First-principles data

* AgAs2AuEu2 (space group P-6m2), uniaxially strained by +3% along [1-100]: GGA-PBEsol magnetic moment 2.33 μB per atom
* Co2O7Sb2Sr (space group C2): PBE+U magnetic moment 0.00 μB per atom
* C3Pb7Si2 (space group P3m1): WC computed band gap 0.00 eV
* Sr3SiO (space group Pnma): MACE-MPA-0+D3(BJ) (machine-learned potential) volume 24.8 Å³ per atom; vs expt.: volume = 25.54 Å³/atom (diffraction)